Computed values

monoclinic Cs2PO3 (C2/m) was studied in r²SCAN, where its volume equals 23.4 Å³ per atom.
KLiSiAs2 (I-4m2) was studied in r²SCAN, where its volume equals 22.1 Å³ per atom.
orthorhombic CdYCsTe3 (Cmcm) was studied in r²SCAN+rVV10, where its volume equals 37.0 Å³ per atom.
orthorhombic SnPbCa (Cmcm) was studied in r²SCAN, where its volume equals 29.2 Å³ per atom.
Within r²SCAN+rVV10, rhombohedral Cu3K3As2 (R-3m) is found to have a volume of 23.8 Å³ per atom.
Within r²SCAN, TiMoRu2As2 (P-4m2) is found to have a volume of 16.7 Å³ per atom.
Within r²SCAN, orthorhombic NbScB4 (Immm) is found to have a volume of 9.5 Å³ per atom.
Within vdW-DF3-opt2, orthorhombic Ga9As7S2Cl2 (Cmc21) is found to have a volume of 24.0 Å³ per atom.
tetragonal Tl2IBr (P4/mmm) was studied in r²SCAN+rVV10, where its volume equals 33.6 Å³ per atom.
cubic IrLiRb2H6 (Fm-3m) was studied in r²SCAN+rVV10, where its volume equals 13.3 Å³ per atom.
Within r²SCAN+D4, triclinic Nb2O2Br3Cl (P1) is found to have a volume of 22.8 Å³ per atom.
orthorhombic RhBiS (Pca21) was studied in r²SCAN, where its volume equals 19.8 Å³ per atom.
Within r²SCAN, HfTi4Ta (P6/mmm) is found to have a volume of 18.1 Å³ per atom.
Within r²SCAN, trigonal YLuO2Te (P-3m1) is found to have a volume of 18.4 Å³ per atom.
Within r²SCAN, tetragonal NiTa4H5 (I-4m2) is found to have a volume of 9.5 Å³ per atom.
hexagonal SnAlLi (P63mc) was studied in r²SCAN, where its volume equals 21.4 Å³ per atom.
orthorhombic CoLa3 (Immm) was studied in r²SCAN+rVV10, where its volume equals 31.5 Å³ per atom.
Within r²SCAN+rVV10, hexagonal AlSrSi (P-6m2) is found to have a volume of 24.7 Å³ per atom.
tetragonal PdNaH2 (P4/mmm) was studied in PBEsol, where its volume equals 10.7 Å³ per atom.
Experimentally, GeBr2 (P21/c) has a volume of 30.49 Å³/atom (diffraction). trigonal germanium dibromide (GeBr2) (P-3m1) was studied in rev-vdW-DF2, where its volume equals 29.4 Å³ per atom.
Within r²SCAN, rhombohedral HfSrP2 (R-3m) is found to have a volume of 22.7 Å³ per atom.
Within vdW-DF-cx, orthorhombic BiRb (Pmma) is found to have a volume of 37.5 Å³ per atom.
Hf2In7C (R-3m) was studied in r²SCAN, where its volume equals 22.9 Å³ per atom.
monoclinic Zr3LuS6 (C2/m) was studied in r²SCAN, where its volume equals 21.1 Å³ per atom.
orthorhombic Be2BrF3 (Ama2) was studied in r²SCAN, where its volume equals 16.1 Å³ per atom.
HfTiNb2 (Fm-3m) was studied in r²SCAN, where its volume equals 18.7 Å³ per atom.
Within HSE06, rhombohedral AlCuAsI (R3m) is found to have a volume of 25.3 Å³ per atom.
tetragonal TaTi2Ge2 (P4/mbm) was studied in r²SCAN, where its volume equals 16.0 Å³ per atom.
tetragonal SnCrCs2Cl6 (I4/mmm) was studied in r²SCAN+rVV10, where its volume equals 29.0 Å³ per atom.
LiSbS2 (C2/m) was studied in r²SCAN+rVV10, where its volume equals 22.0 Å³ per atom.
Within r²SCAN+rVV10, rhombohedral Sn2TeSe (R3m) is found to have a volume of 29.5 Å³ per atom.
Within r²SCAN, hexagonal Ga3PtIr2Ti3 (P-62m) is found to have a volume of 15.2 Å³ per atom.